Simulation summary

| compound | symmetry | system | theory | remark | result | lab value |
|---|---|---|---|---|---|---|
| trigonal InSnCu2 intermetallic | P-3m1 | P-3m1 chemical order, 75% hetero-pairs | r²SCAN | - | volumetric mass density 8.107 g/cc; mean nearest-neighbour (NN) spacing 2.596 Å; a 4.114 Å; cell length c 20.16 Å | - |
| NiO | R-3m | - | PBEsol+U | - | cell volume per atom 8.6 A^3/atom | NiO (Fm-3m): volume 9.11 Å³/atom (diffraction) |
| trigonal cesium scandium zinc fluoride CsScZnF6 | P312 | - | r²SCAN | - | formation energy from the elements -3.45 eV per atom | - |
| trigonal InAl5As4P2 | P3m1 | - | PBEsol | - | K0 73 GPa | - |
| triclinic C6H18N8O6Te2 | P-1 | - | rVV10 | - | calculated minimum vertical band gap 1.994 eV | - |
| monoclinic W2MoCo2Ni7 intermetallic | C2/m | biaxial ε∥ = -3%, (010) plane | HSE06 | - | calculated band gap 0.00 eV | - |
| tetragonal Sc2CoIn8 intermetallic | P4/mmm | - | PBEsol | - | cell volume per atom 21.0 A^3/atom | - |
| monoclinic ordered Ag2CdSn0.5Ge0.5S4 | Pm | pressurized to 4.5 GPa | SCAN | - | hole eff. mass (directional harmonic avg.) 0.460 m₀ | - |
| monoclinic Ag2ZnSiSTe3 | Cm | - | revPBE0 | - | calculated band gap 1.63 eV | - |
| ilmenite-type magnesium metagermanate | R-3 | uniaxial strain ε = -1.5% along [1-100] | DD-RSH-CAM | - | calculated band gap 7.88 eV | unstrained MgGeO3 (Pbca): optical gap 5.68 eV (polycrystal, 295 K, diffuse reflectance) |
| BaIr2BAs | I4mm | +3.6% shear strain between [110] and [001] | sX-LDA | - | DOS near EF (about ±0.2 eV) 0.252 states/eV per atom | - |
| rhombohedral Ca3Al2S5Se | R3 | - | HSE06 | - | volumetric mass density 2.439 g/cc; mean nearest-neighbour (NN) spacing 2.413 Å; a 7.108 Å; cell length c 19.30 Å; mean bond length between the Ca site and its 4 nearest neighbours 2.729 Å | - |
| hexagonal Ti5Pb3 intermetallic | P63/mcm | +2.4% axial strain along [0001] at fixed cross-section | rSCAN | - | DOS near EF (about ±0.4 eV) 0.997 states/eV per atom | - |
| lacunar spinel Nb4GaS8 | - | pressurized to 2 GPa | LAK | - | DOS near EF (about ±0.4 eV) 0.492 states/eV per atom | - |
| trigonal V3Mn5Co3Zn intermetallic | P3m1 | - | r²SCAN | doubtful: it includes the strain energy of another functional's geometry | formation energy from the elements 0.12 eV per atom | - |
| Ca2TeSe | P4/mmm | - | AM05 | doubtful: the gap is so narrow that the bands may be crossed or inverted | calculated band gap 0.10 eV | - |
| rhombohedral Lu4AuCu2Ga intermetallic | R-3m | - | HSEsol | - | cell volume per atom 20.2 A^3/atom | - |
| tetragonal Y2CoPt intermetallic | P4/mmm | - | r²SCAN | - | vL (polycrystal) 4.298 km s⁻¹; transverse wave speed cT in a polycrystalline solid 2.379 km s⁻¹; Debye temperature from elastic constants 288.8 K | - |
| hexagonal Zr2Ir2SnAl intermetallic | P-6m2 | - | PET-OMAD-S (machine-learned potential) | without LO-TO splitting | top zone-centre optical mode 313 cm^-1 | - |
| tetragonal AgCuHgSiSe4 | I-4 | - | PBEsol+D3(BJ) | doubtful: it includes the strain energy of another functional's geometry | formation energy from the elements -0.17 eV per atom | - |
| tetragonal niobium rhodium indium antimonide Nb2Rh2InSb | I-42d | - | PBEsol | - | calculated band gap 0.27 eV | - |
| orthorhombic gallium scandium nitride GaSc2N3 | Cmcm | biaxial ε∥ = -3%, (100) plane | PBEsol | - | cell volume per atom 12.1 A^3/atom | - |
| trigonal ordered GaTe0.5Se0.5 | P3m1 | - | GW (G0W0@HSE06) | - | calculated minimum vertical band gap 1.665 eV | GaTe0.5Se0.5 (alloy, monoclinic, C2/m): band gap 1.8 eV (nanostructure, photoluminescence) |
| Sc6Ru4FeCo | P4/mmm | +1% uniaxial strain along [100] | HSE06 | doubtful: the cell isn't fully relaxed | cell volume per atom 16.9 A^3/atom | - |
| monoclinic sodium bismuth double tungstate | C2/m | - | PBEsol | - | calculated minimum vertical band gap 2.860 eV | NaBiW2O8 (alloy, I41/a): band gap 3.6 eV (10 K, optical transmission) |
| monoclinic C5H10N2Te2 | C2/c | pressurized to 2 GPa | PET-OMat-S+D3(BJ) (machine-learned potential) | - | cell volume per atom 9.4 A^3/atom | - |
| tetragonal Co4Zn intermetallic | I4/m | 120° spiral magnetic order | rVV10 | - | calculated band gap 0.00 eV | - |
| trigonal palladium platinum zinc telluride PdPtZnTe6 | P312 | - | MACE-MPA-0 (machine-learned potential) | - | formation energy from the elements -0.32 eV per atom | - |
| orthorhombic Fe4CoNi2 intermetallic | Fmm2 | biaxial ε∥ = +1%, (001) plane | PBEsol | - | a 2.867 Å; lattice parameter b 3.959 Å; cell length c 27.15 Å; volumetric mass density 8.615 g/cc; mean nearest-neighbour (NN) spacing 2.402 Å; minimum first-shell coordination distance d_min of Co 2.414 Å | - |
| β-antimony sesquioxide | - | - | HSE06@PBE | - | calculated band gap 2.79 eV | band gap 3.32 eV (powder, UV-Vis diffuse reflectance) |
| elpasolite cesium sodium scandium chloride | - | - | LDA | doubtful: the result may have an error that comes from the set-up or the analysis | average electron effective mass 2.01 m₀ | - |
| hexagonal NbAu2 intermetallic | P6/mmm | biaxial ε∥ = +2%, (0001) plane | rMS-RPBEl | - | cell volume per atom 17.5 A^3/atom | unstrained NbAu2 (P6/mmm): volume 16.69 Å³/atom (diffraction) |